Simulation summary

YAgTiS4 (No. 74) by PET-OMAD-S+D3(BJ) (machine-learned potential) → formation energy -1.42 eV/atom
In2SnSTe2 (No. 156) by r2SCAN+rVV10 (remark: doubtful: it includes the strain energy of another functional's geometry) → formation energy -0.38 eV/atom
BaMgAu2Al2 (P-3m1) by DFT (LDA) → formation energy -0.62 eV/atom
wurtzite GaSb (P63mc) by DFT (PBEsol) → formation energy -0.11 eV/atom [experimental value: GaSb (F-43m): formation enthalpy = -41.9 kJ/mol]
NbOI2 (niobium oxydiiodide) (No. 5) by r2SCAN+D3(BJ)-ATM → formation energy -1.64 eV/atom
ordered Mg0.25Cd0.5Hg0.25S (No. 6) by SevenNet-0 (machine-learned potential) → formation energy -0.70 eV/atom
Zr3Mg2 (R-3m) by hybrid DFT (HSE06) (remark: doubtful: it includes the strain energy of another functional's geometry) → formation energy 0.14 eV/atom
SnGeSc2S5 (No. 160) by r2SCAN+rVV10 → formation energy -1.38 eV/atom
AgHg2InTe3Se (No. 8) by hybrid DFT (HSE06) → formation energy -0.36 eV/atom
ordered Mg0.25Hg0.75S0.5Se0.5 (No. 42) by DFT (r2SCAN) → formation energy -0.56 eV/atom
In4NP3 (No. 156) by DFT (PBEsol) → formation energy -0.03 eV/atom
WNb3C3 (R3m) by DFT (r2SCAN) → formation energy -0.50 eV/atom
AuInTe2 (No. 121) by DFT (r2SCAN) → formation energy -0.33 eV/atom
NbWV2Ge2 (No. 99) by PET-MAD-S 1.6 (machine-learned potential) → formation energy -0.26 eV/atom
Li2Mg (No. 63) by DFT (PBEsol) → formation energy -0.04 eV/atom
ordered Mg0.4Zn0.6S0.2Se0.8 (No. 8) by MACE-MPA-0 (machine-learned potential) → formation energy -0.95 eV/atom